Calculated properties

Task: estimate the DFT-HSE06 result for N1 Zr1 in P-62m (remark: doubtful: it includes the strain energy of another functional's geometry).
Answer: enthalpy of formation -1.57 eV per atom
Experimentally, N1 Zr1 (Fm-3m) has a formation enthalpy of -355.28 kJ/mol (298 K).

Q: What does PET-OMAD-S (machine-learned potential) give for Ag2 Mg3 P2 S1 in P4/mmm?
A: The elastic modulus C11 is 119.4 GPa, the elastic modulus C12 is 55.37 GPa, the elastic modulus C13 is 57.69 GPa, the elastic modulus C33 is 133.8 GPa and the elastic modulus C44 is -8.65 GPa.

Task: estimate the DFT-HSE06 result for ZnSiPBi in Cc.
Answer: calculated band gap E_g 1.09 eV

Q: What does PBEsol+DMFT give for Fe3B in I-42m (+3% biaxial strain in the (001) plane, other dimensions held)?
A: The calculated band gap E_g is 0.00 eV.

Q: What does DFT-r2SCAN give for Pb4 Se5 Sn1 in R-3m (under 1.5 GPa pressure)?
A: The calculated minimum direct energy gap is 0.324 eV.

Task: estimate the PET-OMat-S (machine-learned potential) result for beta-Li3PO4.
Answer: V/N 9.9 Å^3/atom
Measurements on it find a volume of 9.72 Å³/atom (diffraction).

Task: estimate the DFT (LDA) result for In2 Nb1 O8 V1 in P2 (remark: doubtful).
Answer: hole effective mass (harmonic mean over directions) 1.221 m₀

Q: What does DFT-r2SCAN give for Li2 Mg1 Na2 Te4 Zn1 in Cm?
A: The V/N is 27.2 Å^3/atom.

Task: estimate the PET-OMAD-S (machine-learned potential) result for Ba1 Pt2 Si2 Sr1 in P-6m2.
Answer: isotropic shear modulus μ (Hill approximation) 22.95 GPa, isotropic Young's modulus in the Voigt–Reuss–Hill (VRH) scheme 62.62 GPa, elastic modulus C11 132.6 GPa, elastic modulus C12 99.55 GPa, elastic modulus C13 43.88 GPa and elastic modulus C33 91.63 GPa

Task: estimate the DFT-r2SCAN result for Al1 C2 Hf4 Se1 in P-6m2 (biaxial ε_∥ = -0.75%, (0001) plane).
Answer: V/N 16.0 Å^3/atom

Q: What does DFT-PBEsol give for In4 Ni1 Pd5 in C2/m?
A: The lowest zone-center optical phonon frequency (negative if imaginary) is 24.20 1/cm.

Task: estimate the BLYP result for Nb4Cu in Fmmm.
Answer: density of electronic states g(E) within roughly 0.2 eV on either side of the Fermi level 0.892 states/eV per atom

Task: estimate the rVV10 result for C1 S2 in P42/mnm (under 2 GPa pressure).
Answer: conduction-band effective mass 0.81 m₀

Q: What does PBEsol+DMFT give for Fe4RhPd3 in P4/mmm?
A: The maximum dynamically screened moment of a d shell in the paramagnetic state is 2.828 μ_B and the instantaneous d-shell moment (maximum over sites) is 2.956 μ_B.

Q: What does vdW-DF-cx give for In2 Sn1 in Fm-3m (in the unit cell of In2Ge) (remark: doubtful)?
A: The density of electronic states g(E) within roughly 0.2 eV on either side of the Fermi level is 0.188 states/eV per atom.

Q: What does DFT-HSE06 give for wolframite-type NiMoO4 (-0.8% [010] uniaxial strain)?
A: The net spin moment is 0.33 μ_B/atom.

Q: What does MACE-MPA-0 (machine-learned potential) give for Cd2 O4 Ti1 in P4322?
A: The K_0 is 133 GPa.

Q: What does DFT-HSE06 give for PtNiCuAl in Pmmm?
A: The density of electronic states g(E) within roughly 0.2 eV on either side of the Fermi level is 0.222 states/eV per atom and the average Fermi velocity is 7.159 10⁵ m/s.

Task: estimate the SevenNet-0+D3(BJ) (machine-learned potential) result for C4H6I2N2Zn in Cmcm (remark: without LO-TO splitting).
Answer: highest optical phonon frequency at Γ 3112 1/cm

Q: What does r²SCAN+D3(BJ) give for C14H12N2S4 in P-1 (remark: doubtful)?
A: The conduction-band effective mass is 2.20 m₀.

Q: What does DFT-PBEsol give for Cd2 Hg2 Se1 Te3 in P3m1 (remark: without LO-TO splitting)?
A: The highest optical phonon frequency at Γ is 166 1/cm.

Q: What does r²SCAN+D3(BJ) give for C3H3N7S3 in P-1?
A: The V/N is 13.5 Å^3/atom.

Q: What does DFT-HSE06 give for LuAgO2 in P63/mmc?
A: The calculated band gap E_g is 3.59 eV.

Q: What does DFT-r2SCAN give for WAs2 in Cmc21 (-1% uniaxial strain along [001])?
A: The V/N is 17.0 Å^3/atom.

Q: What does r²SCAN+D3(BJ) give for C5H13O3P in P21/c (at 1 GPa)?
A: The calculated minimum direct energy gap is 5.760 eV.

Task: estimate the DFT-r2SCAN result for Sc2HfZr3Zn6 in I4mm (+2% biaxial strain in the (001) plane, other dimensions held).
Answer: mean NN distance 2.896 Å, shortest Zr–neighbor distance in the first coordination shell 2.892 Å and first-shell Zr bond distance (max.) 2.938 Å

Task: estimate the SCAN+rVV10 result for B3 Re1 in R-3m (biaxial ε_∥ = +1.5%, (0001) plane).
Answer: V/N 9.1 Å^3/atom

Task: estimate the DFT-PBEsol result for GeSn3TeSe3 in Imma (Imma order with 50% unlike pairs) (remark: doubtful: the cells may differ in a second way, such as a distortion that only some of them made, so their differences needn't come from the stated change).
Answer: energy relative to the ordered Amm2 structure 17.55 meV atom⁻¹

Q: What does DFT-HSE06 give for Ag3 S4 Tl1 Zr1 in P-43m (biaxial ε_∥ = +1%, (001) plane)?
A: The density is 4.875 g/cm³, the mean NN distance is 2.564 Å, the shortest Ag–neighbor distance in the first coordination shell is 2.641 Å, the first-shell Ag bond distance (max.) is 2.656 Å and the lattice strain Δd/d_0 of the (001) planes is -0.732 %.

Task: estimate the DFT-r2SCAN result for Sc8 Se3 Si4 Te1 in R-3m.
Answer: enthalpy of formation -1.26 eV per atom

Task: estimate the DFT-PBEsol result for As6 Bi2 Sn3 in R3m.
Answer: enthalpy of formation -0.04 eV per atom

Q: What does PET-OMat-S (machine-learned potential) give for Ti15Ru in Pm-3m (remark: without LO-TO splitting)?
A: The highest optical phonon frequency at Γ is 241 1/cm.